Task: estimate the evGW@r²SCAN result for Sr5Se4Te [Immm].
Answer: calculated E_g^dir 3.834 eV

Q: What does GW (G₀W₀@r²SCAN) give for silicon carbide [Imm2]?
A: The calculated E_g^dir is 2.534 eV.
Measurements on SiC (cubic, F-43m) find a smallest direct gap of 6.0 eV (300 K).

Q: What does PBEsol give for HfZrTi2Ni4Ge4 [Pm] (+1.12% shear strain between [010] and [001])?
A: The calculated E_g^dir is 0.621 eV.

Task: estimate the HSE06 result for BeCN2 [I-4m2] (at 5 GPa).
Answer: calculated E_g^dir 5.432 eV

Task: estimate the HSE06+D3(BJ) result for In4SSeTe4 [Pm] (at the lattice parameters of Sb4SSeTe4).
Answer: calculated E_g^dir 0.582 eV

Task: estimate the evGW0@r²SCAN result for MgZn3S2Te2 [C2].
Answer: calculated E_g^dir 3.069 eV

Task: estimate the DD-RSH-CAM+SOC result for Ba3SrC8 [C2] (shear strain of +5.4% between the [100] and [010] directions).
Answer: calculated E_g^dir 4.890 eV

Task: estimate the TASK result for Sc2PbSnO6 [R3].
Answer: calculated E_g^dir 3.591 eV

Q: What does r²SCAN+rVV10 give for LaFBr2 [P63/mmc] (+1.5% uniaxial strain along [11-20], other dimensions held)?
A: The calculated E_g^dir is 4.091 eV.

Task: estimate the DD-RSH-CAM result for GeTeH2 [Cm].
Answer: calculated E_g^dir 3.005 eV

Q: What does LC-ωPBE give for LiAlSe2 [R-3m]?
A: The calculated E_g^dir is 7.693 eV.
In the lab, LiAlSe2 (Pna21) shows a band gap of 3.6 eV (powder, optical band gap).

Task: estimate the LDA result for gallium antimonide (remark: doubtful: the gap is so narrow that the bands may be crossed or inverted).
Answer: calculated E_g^dir 0.145 eV
In experiments on GaSb (F-43m), the band gap is 0.7 eV (sphalerite).

Task: estimate the HSE06 result for Be2SSe [I-42d] ([100] axis strained uniaxially by +0.8%).
Answer: calculated E_g^dir 3.683 eV

Q: What does B1WC give for silver aluminum telluride [P-4m2]?
A: The calculated E_g^dir is 1.470 eV.
Experimentally, AgAlTe2 (chalcopyrite, I-42d) has a band gap of 2.27 eV (direct).

Q: What does PBEsol+D3 give for β-cristobalite-type GeO2 [I-42d] (+2% biaxial strain in the (001) plane)?
A: The calculated E_g^dir is 3.821 eV.
When unstrained GeO2 (rutile, P42/mnm) is measured, the band gap is 4.68 eV (10 K, optical absorption).

Task: estimate the DD-r²SCANH result for BaSr2ZnSi2O8 [P-3m1] (-0.75% (11-20) biaxial strain).
Answer: calculated E_g^dir 8.285 eV